Calculations on Nb$_{2}$SrBa$_{3}$O$_{9}$ [P-3m1, #164] (+2.4% strain along the [11-20] axis, no transverse cell relaxation) with DFT (PBEsol) (remark: doubtful) yield a directionally averaged hole effective mass (harmonic mean) of 1.833 m0. With evGW@r2SCAN, we obtain for AlY$_{3}$La$_{4}$O$_{12}$ [P-1, #2] a computed smallest direct gap of 8.130 eV. Calculations on silver bismuth ditelluride [P4/mmm, #123] with WC (remark: doubtful: it includes the strain energy of another functional's geometry) yield a total-energy difference E − E_R-3m of 103.8 meV atom⁻¹. With BEEF-vdW, we obtain for Ga$_{6}$TeSe$_{2}$S$_{3}$ [P3m1, #156] (+1.5% strain along the [1-100] axis, no transverse cell relaxation) (remark: doubtful: the cells may differ in a second way, such as a distortion that only some of them made, so their differences needn't come from the stated change) an E(ε) − E(0) of 1.113 meV atom⁻¹. Calculations on hexagonal strontium nickelate [P6$_{3}$/mmc, #194] with DFT-LDA yield a directionally averaged hole effective mass (harmonic mean) of 3.201 m0. With DFT (r2SCAN), we obtain for Pd$_{2}$Rh$_{4}$Sc$_{2}$B [I4/mmm, #139] a mass density of 9.350 g cm⁻³, an average nearest-neighbor distance of 2.234 Å, a unit-cell edge length a of 5.678 Å, a c of 7.991 Å and a Pd-site bond distance averaged over the first neighbor shell of 2.084 Å. With PET-OMat-S (machine-learned potential), we obtain for Pt$_{3}$PdLa$_{4}$Si$_{4}$ [P1, #1] (P1 configuration) a bulk modulus B$_{0}$ of 100 GPa. Calculations on ScZnIn2 [P4/mmm] with MACE-MPA-0 (machine-learned potential) yield a bulk modulus B$_{0}$ of 61 GPa. With TM, we obtain for MnPdPt2Ni2 [P2/m] an average DOS within approximately ±0.4 eV of the Fermi level of 1.231 states/eV per atom and a maximum site-projected spin moment of 3.637 μB. With SOGGA, we obtain for Cu$_{3}$AsTe$_{4}$ [I-42m, #121] (keeping the Cu$_{3}$SbTe$_{4}$ lattice) a computed band gap of 0.00 eV. With PET-OMAD-S (machine-learned potential), we obtain for Mg5S2SeTe2 [Cm] a bulk modulus B$_{0}$ of 44 GPa. With PET-OMat-S (machine-learned potential), we obtain for SrPtH4 [Immm] a bulk modulus B$_{0}$ of 38 GPa. With PET-OMat-S+D3(BJ) (machine-learned potential), we obtain for C$_{26}$H$_{10}$N$_{4}$ [P-1, #2] (external pressure of 8 GPa) (remark: without LO-TO splitting) a top zone-centre optical mode of 3213 cm-1. Calculations on WNiSb$_{2}$ [P6$_{3}$/mmc, #194] with BEEF-vdW yield an enthalpy of formation of 0.25 eV atom⁻¹. With DFT (PBEsol), we obtain for CaTiN2 [Pmmn] an atomic volume of 13.1 A^3/atom. Experiment gives it a volume of 13.41 Å³/atom (293 K, diffraction). With HSEsol, we obtain for Sn$_{4}$CaSe$_{5}$ [R-3m, #166] a computed smallest direct gap of 0.181 eV. With DFT (r2SCAN), we obtain for BaCu2SiSe4 [I222] (+1.6% uniaxial strain along [100]) a computed smallest direct gap of 0.923 eV. As measured, unstrained BaCu2SiSe4 (P3221) has a band gap of 2.62 eV (powder). Calculations on SnZrSc$_{6}$O$_{2}$ [Cm, #8] with MS0 yield an enthalpy of formation of -1.39 eV atom⁻¹. Calculations on BaTeP$_{2}$O$_{8}$ [C2/m, #12] with DFT (r2SCAN) yield an average electron effective mass of 1.46 m0. With hybrid DFT (HSE06), we obtain for Al$_{2}$PAs [R3m, #160] a shortest Al–neighbor distance in the first coordination shell of 2.370 Å and a distance from Al to its farthest first-shell neighbor of 2.454 Å. With PBEsol+DMFT, we obtain for copper manganese tin sulfide [Aem2, #39] a long-time d-shell moment in the paramagnet (maximum over sites) of 4.404 μB and an instantaneous d-shell moment (maximum over sites) of 4.456 μB. With DFT (r2SCAN), we obtain for MnFe3Ni12 [P4/mmm] a net spin moment of 1.35 μ_B/atom. Calculations on CoPdGeSi3 [R3m] with DFT (r2SCAN) yield an atomic volume of 14.6 A^3/atom. Calculations on BaVAs2O8 [C2/m] with DFT (PBEsol) yield an atomic volume of 14.4 A^3/atom. In experiments on BaVAs2O8 (P21/c), the volume is 13.99 Å³/atom (diffraction). Calculations on SnIn$_{2}$Rh$_{2}$ [P-3m1, #164] with DFT (PBEsol) yield a computed band gap of 0.00 eV. With MACE-MPA-0 (machine-learned potential), we obtain for Pb3TaZr2O9 [P-3m1] (remark: without LO-TO splitting) a top zone-centre optical mode of 732 cm-1. With HISS, we obtain for CuK$_{2}$C$_{2}$O$_{6}$ [Fdd2, #43] (external pressure of 3 GPa) a computed band gap of 5.02 eV. Calculations on Ir$_{3}$RuO$_{8}$ [Immm, #71] (biaxial ε$_{∥}$ = -2%, (100) plane) with vdW-DF yield an average DOS within approximately ±0.4 eV of the Fermi level of 0.493 states/eV per atom, an E(ε) − E(0) of 12.34 meV atom⁻¹ and a mean in-plane stress (negative in compression) of -9.191 GPa. Calculations on CuZn7 [Fm-3m] with DFT (r2SCAN) yield a mass density of 7.875 g cm⁻³, an average nearest-neighbor distance of 2.688 Å, a unit-cell edge length a of 7.604 Å and a mean Cu-site bond distance (CN = 12) of 2.688 Å. With hybrid DFT (HSE06), we obtain for BeCs$_{2}$Si [Cmcm, #63] (remark: doubtful: it includes the strain energy of another functional's geometry) an enthalpy of formation of 0.20 eV atom⁻¹. Calculations on GeBi$_{2}$Te$_{4}$ [R-3m, #166] (uniaxial [11-20] strain of -3.6%) with DFT-LDA yield a computed smallest direct gap of 0.559 eV. In experiments on unstrained GeBi2Te4 (R-3m), the band gap is 0.2 eV (0 K). Calculations on iron(III) antimonate [I4$_{1}$md, #109] (biaxial ε$_{∥}$ = -2.4%, (001) plane) with DFT (r2SCAN) yield a net spin moment of 0.00 μ_B/atom.